1. cubic strontium chloride, -1.6% uniaxial strain along [110]: rev-vdW-DF2 mean atomic volume 28.5 Å^3/atom [measured: unstrained SrCl2 (Fm-3m): volume = 28.30 Å³/atom (diffraction)]
2. Li2SnO3 (space group Cmmm): WC mean atomic volume 10.8 Å^3/atom
3. PbMg4SeTe4 (space group I4/mmm), at 2 GPa: HISS+SOC mean atomic volume 25.8 Å^3/atom
4. Ba₃La (space group No. 187): HISS mean atomic volume 57.3 Å^3/atom
5. RhPt₂Al₂ (space group No. 12): HSE06 mean atomic volume 14.9 Å^3/atom
6. 1T-niobium ditelluride (space group No. 164): r²SCAN+D3(BJ) mean atomic volume 26.9 Å^3/atom [measured: NbTe2 (C2/m): volume = 26.20 Å³/atom (diffraction)]
7. AuGeAs₂ (space group No. 12), at 20 GPa: r²SCAN+SOC mean atomic volume 16.8 Å^3/atom
8. Be₂Mg₃Se₅ (space group No. 160): HSE06 mean atomic volume 22.4 Å^3/atom
9. Ag₂CdHfSe₂Te₂ (space group No. 42): MACE-MPA-0 (machine-learned potential) mean atomic volume 32.0 Å^3/atom
10. RbTlPdF₃Br (space group No. 6), -2% biaxial strain in the (001) plane: PET-OMat-S (machine-learned potential) mean atomic volume 23.5 Å^3/atom
11. PH₂F₃ (space group No. 63), at 1.5 GPa: optB88-vdW mean atomic volume 10.2 Å^3/atom
12. ZrPtSSe3 (space group P3m1): LDA mean atomic volume 21.2 Å^3/atom
13. Cd3Se2Te (space group P3m1), +1.5% biaxial strain in the (0001) plane: WC mean atomic volume 30.8 Å^3/atom
14. WAlO₄ (space group No. 12): r2SCAN mean atomic volume 9.9 Å^3/atom [measured: volume = 9.78 Å³/atom (diffraction)]
15. Be₅Pt (space group No. 216): AM05 mean atomic volume 8.7 Å^3/atom
16. La₂N (space group No. 123): r2SCAN mean atomic volume 24.2 Å^3/atom
17. GaAlAsSb (space group No. 26), +0.5% biaxial strain in the (100) plane: SCAN0 mean atomic volume 25.5 Å^3/atom
18. chalcopyrite copper aluminium diselenide (space group No. 122): r2SCAN mean atomic volume 21.6 Å^3/atom [measured: volume = 21.54 Å³/atom (diffraction)]
19. zirconium ditelluride (ZrTe₂) (space group No. 166), +1% biaxial strain in the (0001) plane: r²SCAN+D3(BJ) mean atomic volume 32.4 Å^3/atom
20. TaSi (space group No. 62): r²SCAN+SOC mean atomic volume 15.1 Å^3/atom
21. LaLuV₂O₈ (space group No. 119), +0.5% biaxial strain in the (001) plane: r²SCAN+rVV10 mean atomic volume 13.9 Å^3/atom
22. Mg₃Cd₂ZnSe₆ (space group No. 156): r²SCAN+D3(BJ)-ATM mean atomic volume 26.2 Å^3/atom
23. Ge₂Si (space group No. 141): GFN1-xTB (tight binding) mean atomic volume 23.6 Å^3/atom
24. TiCuAl₅ (space group No. 123): EAM (force field) (remark: doubtful: it relaxed to a cell whose proportions differ from the given one's by over 8%) mean atomic volume 17.4 Å^3/atom